Calculated properties

Q: What does PBE0 give for GeSi2 (space group P-3m1) (+2.4% biaxial strain in the (0001) plane)?
A: The computed bandgap energy is 1.75 eV.

Task: estimate the DFT (PBE) result for monoclinic Al2 B1 N4 Sc1 (space group Pm) (fixed GaAl<sub>2</sub>BN<sub>4</sub> cell).
Answer: ⟨d<sub>NN</sub>⟩ 1.728 Å and average distance from the Sc site to its 4 nearest neighbors 2.008 Å

Q: What does rigid-ion Morse (force field) give for cubic STO (under uniaxial strain of -1.5% in the [001] direction)?
A: The atomic volume is 12.0 A^3/atom.
In experiments on unstrained SrTiO3 (Pm-3m), the volume is 11.91 Å³/atom (diffraction).

Q: What does PET-MAD-S 1.6 (machine-learned potential) give for trigonal Al3 As2 Sb1 (space group P3m1) (under uniaxial strain of -0.75% in the [0001] direction)?
A: The strain energy per atom is 0.518 meV/atom and the axial stress under uniaxial loading (tensile positive) is -0.870 GPa.

Q: What does PET-OMat-S+D3(BJ) (machine-learned potential) give for a sheet of BiSbSe2Te?
A: The lowest ω<sub>opt</sub>(Γ) (< 0 if imaginary) is 48.20 cm⁻¹.

Q: What does PBE0@PBE give for PbCl2-type cadmium(II) fluoride?
A: The computed bandgap energy is 5.63 eV.
In the lab, CdF2 (cubic fluorite, Fm-3m) shows a band gap of 8.0 eV.

Q: What does GW (G0W0 from PBE) give for ZrCl4 (space group P2/c) (at 3 GPa)?
A: The computed minimum vertical band gap is 5.373 eV.

Q: What does DFT (PBE) give for TiNbO4 (space group P-4m2) (on the lattice of TiGeO4)?
A: The D(E) averaged from about 0.2 eV below to about 0.2 eV above E<sub>F</sub> is 0.523 states/eV per atom, the spin polarisation in the vicinity of the Fermi level is 93.66 % and the largest single-site spin moment (m<sub>max</sub>) is 0.509 μ_B.

Q: What does HSE06@PBE give for monoclinic Br2 Cl2 Ga1 Tl1 (space group C2/m)?
A: The computed minimum vertical band gap is 3.043 eV.

Task: estimate the GW (G0W0 from PBE) result for ScGa3N4 (space group P-6m2).
Answer: computed minimum vertical band gap 1.631 eV

Q: What does revPBE give for orthorhombic iron cobalt boride (FeCoB<sub>2</sub>) (space group Pmn2<sub>1</sub>) (-0.5% isotropic strain within the (010) plane)?
A: The computed bandgap energy is 0.00 eV.

Task: estimate the DFT (PBE) result for K2AuAs (space group Cmcm) (-1% biaxial strain in the (001) plane).
Answer: electron band mass 0.29 m_e